Simulation summary

## TaN, thin film exposing the (10-10) face, approximately 8 Å thick
PBEsol results
a: 2.945 angstrom
unit-cell edge length b: 5.573 angstrom
mean nearest-neighbor separation: 2.138 angstrom
separation of the outermost nuclei along the surface normal: 6.370 angstrom

## Al$_{3}$BN$_{4}$ (Cmc2$_{1}$, No. 36)
r2SCAN results
a: 5.988 angstrom
unit-cell edge length b: 10.35 angstrom
unit-cell edge length c: 4.734 angstrom

## natrite (Na$_{2}$CO$_{3}$), B on the C site, doped with 12.5% boron
PBEsol results
a: 8.869 angstrom
unit-cell edge length b: 5.310 angstrom
unit-cell edge length c: 6.012 angstrom
doped-site bond distance d$_{avg}$, averaged over the 3 nearest neighbours: 1.366 angstrom
volume change per atom: 0.481 %

## Na3ScCl6 (P21/c)
PBE results
a: 6.785 angstrom
unit-cell edge length b: 7.206 angstrom
unit-cell edge length c: 12.13 angstrom
density: 2.203 g/cm³
mean nearest-neighbor separation: 2.599 angstrom
conventional unit cell angle β: 123.9 degrees

## TiTaAl4 (Amm2), Sc substituting for Ta, 1 in 6
PBE results
a: 4.017 angstrom
unit-cell edge length b: 3.943 angstrom
unit-cell edge length c: 12.27 angstrom
doped-site bond distance d$_{avg}$, averaged over the 12 nearest neighbours: 2.881 angstrom
volume change per atom: 0.857 %

## MgHgZn$_{2}$S$_{4}$ (P3m1, No. 156), N on the S site (next to 1 Hg and 3 Zn), doped with 6.25% nitrogen
PBEsol results
a: 3.849 angstrom
unit-cell edge length c: 12.98 angstrom
doped-site bond distance d$_{avg}$, averaged over the 4 nearest neighbours: 2.028 angstrom
volume change per atom: -3.321 %

## BaCd$_{2}$CTe (P3m1, No. 156)
PBE results
a: 4.372 angstrom
unit-cell edge length c: 7.993 angstrom
density: 6.296 g/cm³
mean nearest-neighbor separation: 2.629 angstrom
min. internuclear distance: 2.302 angstrom

## Cu$_{2}$ZnGeSe$_{4}$ (I-4, No. 82), B on the Zn site, 1 of 4 replaced
PBEsol results
a: 5.549 angstrom
unit-cell edge length c: 10.96 angstrom
doped-site bond distance d$_{avg}$, averaged over the 4 nearest neighbours: 2.118 angstrom
volume change per atom: -1.964 %

## spinel Ge$_{3}$N$_{4}$, C on the N site, doped with 12.5% carbon
PBEsol results
a: 8.283 angstrom
doped-site bond distance d$_{avg}$, averaged over the 4 nearest neighbours: 1.988 angstrom
volume change per atom: 1.879 %

## Pt2Si (I4/mmm), Ni substituting for Pt, 1 in 16
PBEsol results
a: 3.917 angstrom
unit-cell edge length c: 5.912 angstrom
doped-site bond distance d$_{avg}$, averaged over the 10 nearest neighbours: 2.645 angstrom
volume change per atom: -1.162 %

## BSbO$_{4}$ (I4$_{1}$/amd, No. 141), Mo on the Sb site, doped with 25% molybdenum
r2SCAN results
a: 6.249 angstrom
unit-cell edge length c: 5.501 angstrom
doped-site bond distance d$_{avg}$, averaged over the 8 nearest neighbours: 2.061 angstrom
volume change per atom: -0.347 %

## Al4P3As (Amm2), under -1.2% of biaxial strain in the (001) plane
LDA results
a: 3.838 angstrom
unit-cell edge length b: 7.675 angstrom
unit-cell edge length c: 11.09 angstrom

## Be$_{2}$Al$_{3}$GaO$_{8}$ (Pm, No. 6), Si on the Al site (site 2 of 3), 1 of 9 replaced
PBE results
a: 7.632 angstrom
unit-cell edge length b: 2.955 angstrom
unit-cell edge length c: 7.704 angstrom
doped-site bond distance d$_{avg}$, averaged over the 4 nearest neighbours: 1.651 angstrom
volume change per atom: -0.087 %

## TiNbO$_{4}$ (Cmmm, No. 65)
PBEsol results
a: 6.621 angstrom
unit-cell edge length b: 6.759 angstrom
unit-cell edge length c: 2.952 angstrom
density: 5.148 g/cm³
mean nearest-neighbor separation: 1.980 angstrom
min. internuclear distance: 1.967 angstrom

## Ge$_{2}$BiSb$_{3}$Te$_{8}$ (P1, No. 1)
PBE results
a: 4.350 angstrom
unit-cell edge length b: 7.495 angstrom
unit-cell edge length c: 13.68 angstrom

## PtCuAsS$_{2}$ (Cmc2$_{1}$, No. 36)
PBEsol results
a: 3.759 angstrom
unit-cell edge length b: 15.64 angstrom
unit-cell edge length c: 5.831 angstrom
expt.: a = 3.756, b = 15.876, c = 5.852 Å (diffraction, on the paper's own axes)